MACE-MPA-0 (machine-learned potential) gives tetragonal Y₂PdO₄ (I4/mmm) an elastic stiffness c44 of 15.93 GPa.
SevenNet-0 (machine-learned potential) predicts that hexagonal ordered InGa₀.₅Al₀.₅O₃ (P-6m2) has an elastic stiffness c44 of 86.03 GPa, a νH of 0.322, a longitudinal wave velocity of the polycrystalline aggregate of 6.651 km s⁻¹, an isotropic aggregate VS of 3.410 km s⁻¹ and a Debye temperature from elastic wave velocities of 502.0 K.
PET-OMat-S (machine-learned potential) gives HgZnSTe (R3m) an elastic stiffness c44 of 16.12 GPa.
PBEsol gives tetragonal ordered InP₀.₅As₀.₅ (P-4m2) an elastic stiffness c44 of 38.83 GPa, a νH of 0.292, a calculated Vickers hardness (empirical relation) of 4.432 GPa, a longitudinal wave velocity of the polycrystalline aggregate of 4.378 km s⁻¹, an isotropic aggregate VS of 2.371 km s⁻¹ and a Debye temperature from elastic wave velocities of 263.6 K.
PET-OMat-S (machine-learned potential) predicts that tetragonal Mg₂MnFeO₆ (P4/mmm) has an elastic stiffness c44 of 60.71 GPa.
PET-OMat-S (machine-learned potential) gives Ta2WCo9 (R3m) an elastic stiffness c44 of 107.6 GPa, a νH of 0.277, a longitudinal wave velocity of the polycrystalline aggregate of 5.596 km s⁻¹, an isotropic aggregate VS of 3.107 km s⁻¹ and a Debye temperature from elastic wave velocities of 452.0 K.
PET-OMAD-S (machine-learned potential) gives hexagonal CdTe (P6₃/mmc) an elastic stiffness c44 of 3.20 GPa.
LDA gives B2 NiAl an elastic stiffness c44 of 133.0 GPa. Measurements on it find a C44 of 116.8 GPa (single crystal).
PET-OMAD-S (machine-learned potential) gives trigonal Cd₆S₅Se (P-3m1) an elastic stiffness c44 of 38.13 GPa.
PET-OMat-S+D3(BJ) (machine-learned potential) predicts that t-HfO₂ has an elastic stiffness c44 of 26.61 GPa and a νH of 0.330. As measured, HfO2 (phase not stated) has a Poisson's ratio of 0.2.
PET-MAD-S 1.6 (machine-learned potential) gives rhombohedral ZnGeN₂ (R3m) an elastic stiffness c44 of 78.35 GPa.
PET-OMat-S (machine-learned potential) predicts that tetragonal MgPbS₂ (P4/mmm) has an elastic stiffness c44 of 25.26 GPa, a νH of 0.254, a longitudinal wave velocity of the polycrystalline aggregate of 4.443 km s⁻¹, an isotropic aggregate VS of 2.550 km s⁻¹ and a Debye temperature from elastic wave velocities of 295.8 K.
MACE-MPA-0 (machine-learned potential) predicts that tetragonal Ru₂CoPdSi₈ (P4mm) has an elastic stiffness c44 of 67.29 GPa.
PBE predicts that tetragonal NbAs (I4₁md) has an elastic stiffness c44 of 72.71 GPa, a νH of 0.283, a longitudinal wave velocity of the polycrystalline aggregate of 5.879 km s⁻¹, an isotropic aggregate VS of 3.235 km s⁻¹ and a Debye temperature from elastic wave velocities of 411.8 K. As measured, it has a Debye temperature of 450 K (Weyl semimetal phase, single crystal, calorimetric, thermal relaxation calorimetry).
PBE gives ZrCoP (F-43m) an elastic stiffness c44 of 77.80 GPa, a νH of 0.287, a longitudinal wave velocity of the polycrystalline aggregate of 6.554 km s⁻¹, an isotropic aggregate VS of 3.583 km s⁻¹ and a Debye temperature from elastic wave velocities of 477.8 K.
MACE-MPA-0 (machine-learned potential) predicts that rhombohedral ordered Sn₀.₅Ge₀.₅Se₀.₅Te₀.₅ (R3m) has an elastic stiffness c44 of 15.94 GPa, a νH of 0.294, a longitudinal wave velocity of the polycrystalline aggregate of 2.838 km s⁻¹, an isotropic aggregate VS of 1.534 km s⁻¹ and a Debye temperature from elastic wave velocities of 166.6 K.